formula	space group	system	lab value	functional	result
Br₄InOTa	P4	-	-	r2SCAN	mean atomic volume 29.2 Å3/atom
NaSiH3	R3m	-	-	PBE	enthalpy of formation -0.02 eV per atom
Ac₂CaSb₄	P4̄m2	-	-	PBE	mean atomic volume 35.9 Å3/atom
AgBi₂NaS₄	P2/m	-	-	r2SCAN	mean atomic volume 23.0 Å3/atom
F₆FeHf	P1̄	-	-	r2SCAN+U	mean atomic volume 15.2 Å3/atom
AgF₆Ru	R3̄	-	-	r2SCAN+rVV10	mean atomic volume 13.8 Å3/atom
Sr3Mn3W2O12	C2	-	-	r2SCAN	mean atomic volume 12.4 Å3/atom
KAg(CO3)F	Ima2	-	-	r2SCAN	mean atomic volume 14.5 Å3/atom
NaAlSe2	I4/mcm	-	NaAlSe2 (C2/c): volume 24.88 Å³/atom (diffraction)	PBE	mean atomic volume 23.7 Å3/atom
Cs₂Mn₃S₄	Ibam	-	density 3.86 g/cm³ (orthorhombic, single crystal, X-ray)	HSE06	theoretical minimum direct band gap 3.69 eV; crystal density 3.75 g/cm3
Mn₄P₂RbSb	P4mm	-	-	r2SCAN+rVV10	enthalpy of formation -0.53 eV per atom
Ba2Cu4O5Br2	I4/m	-	-	r2SCAN+rVV10	maximum on-site magnetic moment 0.53 Bohr magnetons; magnetization 0.00 T; ferromagnetic stabilization energy relative to the lowest competing magnetic order -102 meV per magnetic atom
Cl₁₀Mn₇Se₂	C2/m	-	-	a learned potential, which relaxed it where DFT didn't	equilibrium volume predicted by a machine-learned interatomic potential 22.78 Å3/atom; MLIP formation energy of the MLIP-relaxed structure -1.494 eV per atom; energy above hull after MLIP-only relaxation 51 meV/atom
LiCoMnO4	Imma	element: Li	-	r2SCAN+U	average voltage for full Li extraction 5.10 V
Cu₄EuRh	P6̄m2	-	-	r2SCAN	magnetic moment per atom 1.13 μB/atom
KCrMoF7	Cm	-	-	r2SCAN+U	mean atomic volume 13.7 Å3/atom
Cl₁₂Fe₃Rb₅	Cm	-	-	r2SCAN+U+rVV10	mean atomic volume 29.1 Å3/atom
NaPtZn2	Fm-3m	-	-	r2SCAN	modulus of elasticity in shear 30 GPa; E-modulus 81 GPa
magnesium borohydride	P3̄m1	-	-	HSE06	theoretical energy band gap 5.97 eV
Ga₂Mn₄TiZn	I4₁/amd	-	-	PBEsol	crystal density 7.84 g/cm3; DOS at the Fermi level 0.77 per eV per atom
Be₄Pt₃	R3̄	-	-	the learned potential PET-MAD, at its own relaxed structure and not DFT's	volume after relaxation with a machine learning potential 11.04 Å3/atom; E_f (MLIP energies, MLIP-relaxed geometries) -0.662 eV per atom; MLIP energy above competing phases (MLIP-relaxed structures) 65 meV/atom
Hf₄TiZr	P6̄m2	-	-	PBE	enthalpy of formation 0.02 eV per atom
Mn₇O₁₂Th	Im3̄	-	-	r2SCAN	mean atomic volume 10.5 Å3/atom
boron phosphate	Pc	-	-	r2SCAN	enthalpy of formation -2.47 eV per atom